DFT results

Crystal  Space group  Case  Functional  Remark  Highest phonon wavenumber at q = 0 (without LO–TO splitting) [cm⁻¹]  experimental value
Na2InGaS4  I-42m  -  r²SCAN  without LO-TO splitting  343  -
In$_3$Al$_2$Sb$_3$As$_2$  R3m  at a pressure of 1.5 GPa  GGA-PBEsol  without LO-TO splitting  351  -
ZrTe$_2$  R$\bar{3}$m  -  r2SCAN+D3(BJ)  without LO-TO splitting  215  -
Co7Al  Fm-3m  +1.5% uniaxial strain along [001], other dimensions held  PET-OMat-S (machine-learned potential)  without LO-TO splitting  356  -
wurtzite BP  P6$_3$mc  -1.2% strain applied along the [0001] axis  GGA-PBEsol  without LO-TO splitting  816  unstrained BP (zinc blende, F-43m): highest zone-centre phonon = 794 cm⁻¹ (300 K, Raman scattering)
D022 MoNi3  I4/mmm  -  GGA-PBEsol  without LO-TO splitting  265  -
CsPbCO$_3$F  P$\bar{6}$m2  ε$_{biax}$ = +1.5% in the (0001) plane  HSE06  without LO-TO splitting  1458  unstrained CsPbCO3F (P-6m2): highest zone-centre phonon = 1407 cm⁻¹ (vibrational spectroscopy)
ScHfRuNi  F$\bar{4}$3m  -  GGA-PBEsol  without LO-TO splitting  247  -